Calculations on a neutral vacancy on the zirconium sublattice (V_Zr) (next to 2 Bi, 3 Ga and 10 Zr) in Zr-Ga-Bi compound Zr₁₀Ga₃Bi₃ [P-62m] (32-atom host supercell) with HSE06 hybrid DFT yield a density of states within about 0.4 eV of the Fermi level of 0.470 states/eV per atom. Calculations on the Sr-Zn-Sn compound SrZnSn [P6₃/mmc] with r2SCAN+D3(BJ)-ATM yield a density of states within about 0.4 eV of the Fermi level of 0.252 states/eV per atom. Calculations on MoBiF6 [R-3] with r2SCAN+rVV10 yield a largest spin moment on one atom of 1.979 μB. Calculations on the (11-20) surface of InSn2Te3 [P-3m1] (6.6 Å film) with GGA-PBEsol (remark: doubtful) yield a density of states within about 0.2 eV of the Fermi level of 0.328 states/eV per atom. Calculations on a (010) slab of plumbic oxide (PbO₂) [Pnnm] (12.5-Å-thick slab) with SCAN+rVV10 yield an ionization energy of 7.97 eV. With r2SCAN meta-GGA, we obtain for a (10-10) film of ScCoGe (about 11 Å thick (on the ordered crystal's own axes)) a work function of 3.66 eV. With r2SCAN meta-GGA, we obtain for ordered HgSe₀.₅Te₀.₅ [Pmn2₁] a volume of 32.5 Å³/atom. Calculations on ordered Ta₁.₅Nb₀.₅IrAl₃ [P3m1] with GGA-PBEsol yield a density of states within about 0.4 eV of the Fermi level of 0.525 states/eV per atom and an energy of mixing from Ta2IrAl3 and Nb2IrAl3 in the P63/mmc structure of 0.835 meV/atom. Calculations on a (100) slab of copper germanide Cu₅Ge [Cmmm] (5.5-Å-thick slab) with r2SCAN meta-GGA yield a calculated band gap of 0.00 eV. With GGA-PBEsol, we obtain for the Rh-Co compound Rh₄Co [I4/m] a net moment of 0.39 μB/atom. With HSEsol+SOC, we obtain for the (110) surface of CsRbAu2 [Amm2] (12.1 Å film) a calculated band gap of 0.83 eV. Calculations on dilead trioxide (Pb₂O₃) [P2₁/c] with HSE06 hybrid DFT yield a volume of 15.6 Å³/atom. In the lab, it shows a volume of 15.28 Å³/atom (diffraction). Calculations on ordered Mg₀.₂₅Cd₀.₆₂₅Zn₀.₁₂₅S [Cm] with HSE06 hybrid DFT yield a calculated widest gap near the Fermi level of 2.771 eV and a calculated gap between filled and empty levels of 2.771 eV. Calculations on Ti2IrGe2 [C2/m] with GGA-PBEsol (remark: without LO-TO splitting) yield a top optical phonon of 280 cm-1. With r2SCAN meta-GGA, we obtain for ordered Sn₀.₀₆₂₅Si₀.₄₃₇₅Ge₀.₅ [P3m1] a calculated widest gap near the Fermi level of 0.380 eV and a calculated gap between filled and empty levels of 0.380 eV. Calculations on a sheet of HfZrTi2S8 with r2SCAN meta-GGA yield an ionization energy of 6.46 eV. With GGA-PBEsol, we obtain for the manganese gallium germanide Mn₈Ga₃Ge [Amm2] a bulk modulus of 166 GPa. Calculations on potassium gallium disulfide (KGaS₂) [Pna2₁] with r2SCAN meta-GGA yield a mean electron mass of 0.42 m_e. With r2SCAN+SOC, we obtain for a hafnium-on-zirconium substitution (Hf_Zr) (site 1 of 3) in zirconium titanium carbide Zr₆TiC₇ [C2/m] (sublattice concentration 1/18) a density of states within about 0.4 eV of the Fermi level of 0.142 states/eV per atom. With r2SCAN+D3(BJ), we obtain for the tin platinum sulfide SnPt₂S₆ [C2/m] a mean electron mass of 0.62 m_e. With HSE06 hybrid DFT, we obtain for a (100) slab of magnesium tin iron fluoride MgSnFeF₆ [C2] (7.9-Å-thick slab) an ionization energy of 5.84 eV. With rVV10, we obtain for Sn2PtSe6 [C2/m] a calculated band gap of 0.00 eV. With GGA-PBEsol, we obtain for a (10-10) slab of Sr-Mg-Au-Al compound SrMg₂Au₄Al [R-3m] (5.2-Å-thick slab) a work function of 3.71 eV. Calculations on a neutral vacancy on the gallium sublattice (V_Ga) in Mg-Pd-Zn-Ga compound MgPd₄Zn₂Ga [P4/mmm] (32-atom host supercell) with AM05 yield a density of states within about 0.4 eV of the Fermi level of 0.262 states/eV per atom. Calculations on the Zr-Nb-In compound Zr₂NbIn [P4/mmm] with r2SCAN+D3(BJ) yield an energy of formation of -0.24 eV/atom. Calculations on ordered LiIn₀.₅Ga₀.₅S₂ [I-4] with GGA-PBEsol yield a volume of 21.0 Å³/atom. With Stillinger-Weber (force field), we obtain for CdHgZn2Te2Se2 [Pm] a bulk modulus of 57 GPa. Calculations on Be2SSe [P-4m2] with PBEsol0 yield a calculated widest gap near the Fermi level of 3.929 eV and a calculated gap between filled and empty levels of 3.929 eV. Calculations on the (010) surface of ScHf2NiCu2Al3 [Amm2] (16.7 Å film) with r2SCAN meta-GGA yield a work function of 3.56 eV. With r2SCAN meta-GGA, we obtain for a copper-on-cadmium substitution (Cu_Cd) in ordered Mg₀.₂₅Cd₀.₇₅Te [P-43m] (sublattice concentration 1/12) (remark: doubtful) a net spin moment of the cell of 0.998 μB and a largest spin moment on one atom of 0.202 μB. Calculations on a neutral vacancy on the titanium sublattice (V_Ti) (next to 6 Ge, 3 Ni and 1 Pt) in titanium platinum nickel germanide Ti₃Pt₂NiGe₃ [P3m1] (36-atom host supercell) with r2SCAN meta-GGA yield a mean outward shift of the defect site's first shell of neighbours of -0.009 Å and a largest shift of a host atom of 0.124 Å. Calculations on a neutral C interstitial in Hf8Ga2C3N3 [P-3m1] (48-atom cell) with GGA-PBEsol yield a density of states within about 0.4 eV of the Fermi level of 0.284 states/eV per atom.